Calculated properties

Stillinger-Weber (force field) run on Zn3HgS3Te in R3m, +1.6% strain along the [1-100] axis, no transverse cell relaxation finished: lowest optical phonon at the zone centre (negative if imaginary) = 40.21 cm⁻¹
vdW-DF3-opt2 run on Ir5Pt3 in P4/mmm finished: formation energy = 0.07 eV per atom
r²SCAN run on Ga3B4P7 in I-4m2, -1% equibiaxial strain in (100) finished: energy relative to the unstrained cell = 2.926 meV/atom, mean in-plane stress, positive in tension = -3.163 GPa
SevenNet-0 (machine-learned potential) run on Sn2Pb3CdS6 in Pm, at 1.5 gigapascals finished: lowest optical phonon at the zone centre (negative if imaginary) = 21.07 cm⁻¹
GGA-PBEsol run on Na2AgAs in Cmcm finished: calculated smallest direct gap = 0.625 eV
HSE run on Ag3Mg in I4/mmm finished: density of states within about 0.2 eV of the Fermi level = 0.261 states/eV per atom, mean Fermi velocity = 14.48 10⁵ m/s
HSE run on GaCoF6 in R-3 finished: largest spin moment on one atom = 3.345 μB
MACE-MPA-0 (machine-learned potential) run on MoV3Si2 in Fmm2 (remark: without LO-TO splitting) finished: highest zone-center phonon frequency = 322 cm⁻¹
AM05+SOC run on NiMgO2 in I41/amd, +2% biaxial (001) strain at constant perpendicular cell length (remark: not the ground state) finished: net magnetic moment = 0.42 μB per atom
PET-MAD-S 1.6 (machine-learned potential) run on Ga4Al2PAs5 in Pmm2 finished: bulk modulus = 68 GPa
CHGNet 0.3.0 (machine-learned potential) run on antiperovskite SnCa3O in Pm-3m, under uniaxial strain of -4.5% in the [111] direction finished: volume = 22.7 Å³ per atom [experiment: unstrained SnCa3O (Pm-3m): volume = 22.59 Å³/atom (diffraction)]
GGA-PBEsol run on Al4In3P7 in R3m, under uniaxial strain of +1.2% in the [1-100] direction finished: energy relative to the unstrained cell = 1.052 meV/atom, uniaxial stress, positive in tension = 1.257 GPa
r²SCAN run on Li2NaN9 in C2/m finished: highest zone-centre vibration of the computed cell = 2206 cm⁻¹, energy of mixing from NaN3 and LiN3 in the R-3m structure = 7.657 meV/atom
r2SCAN+rVV10 run on FePb2O2F2 in I4/mmm finished: density of states within about 0.2 eV of the Fermi level = 0.103 states/eV per atom, spin polarisation near the Fermi level = -52.69 %, largest spin moment on one atom = 3.453 μB
GGA-PBEsol run on MgCdZn2Se2S2 in C2, -2.25% biaxial strain in the (001) plane finished: volume = 22.4 Å³ per atom
GGA-PBEsol run on BiPtTe in Pmn21, under uniaxial strain of +1.6% in the [001] direction finished: volume = 25.9 Å³ per atom